Computed values

With DFT (PBEsol), we obtain for NbWCN (Pmm2) (-4.5% biaxial strain in the (010) plane, other dimensions held) a mean nearest-neighbor separation of 2.110 Å, a shortest N nearest-neighbour distance of 2.134 Å and a largest N–ligand distance in the first coordination shell of 2.149 Å.
With DFT (PBEsol), we obtain for Ba2FeNbO6 (P4/mmm) (-3% biaxial strain in the (110) plane) (remark: not the ground state) a net magnetization of 0.36 μ_B/atom.
With DFT (PBEsol), we obtain for Ga2AlAs3 (P3m1) (+2.4% biaxial strain in the (0001) plane, other dimensions held) a computed band gap E_g of 0.33 eV.
With EAM (force field), we obtain for W4Mo3 (Fmm2) (-2% uniaxial strain along [010]) a strain energy of 7.330 meV per atom and a tension-positive uniaxial stress of -7.383 GPa.
With DFT (PBEsol), we obtain for CaAl2Si2 (P-3m1) an average volume per atom of 20.6 Å^3/atom. As measured, it has a volume of 21.11 Å³/atom (diffraction).
With DFT (PBE), we obtain for an ultrathin sheet of SbVC2 (+2.4% biaxial strain in its plane) (remark: doubtful) an EA of 5.15 eV.
With PET-OMat-S (machine-learned potential), we obtain for Hf4Ti3C3N4 (I4mm) an average volume per atom of 11.3 Å^3/atom.
Calculations on YSc2Al2N5 (R3m) (-3% biaxial strain in the (0001) plane) with DFT (PBE) (remark: doubtful: the gap is so narrow that the bands may be crossed or inverted) yield a computed band gap E_g of 0.10 eV.
With MACE-MPA-0 (machine-learned potential), we obtain for potassium niobium oxide (KNbO3) (Amm2) (started as Pm) an average volume per atom of 13.7 Å^3/atom. Experiment gives it a volume of 12.94 Å³/atom (diffraction).
With DFT (PBEsol), we obtain for CaMg2Pb (P4/mmm) a density of states N(E) averaged over approximately E_F ± 0.2 eV of 0.550 states/eV per atom and an average electron speed at the Fermi level of 6.551 10⁵ m/s.
Calculations on Hg2ZnTe3 (P3m1) with DFT (PBEsol) (remark: doubtful: the k-mesh, or the interpolation on it, may be too coarse) yield a polycrystalline shear modulus in the Voigt-Reuss-Hill approximation of 14.76 GPa, a Young's modulus (Voigt–Reuss–Hill average) of 39.82 GPa, an elastic tensor component C11 of 64.95 GPa, an elastic tensor component C12 of 35.68 GPa, an elastic tensor component C13 of 29.18 GPa and an elastic tensor component C33 of 76.60 GPa.
Calculations on Zn7S4Se3 (R3m) (-0.75% biaxial strain in the (0001) plane) with Stillinger-Weber (force field) yield a strain energy of 1.005 meV per atom and a mean in-plane stress σ_∥ (positive = tensile) of -1.026 GPa.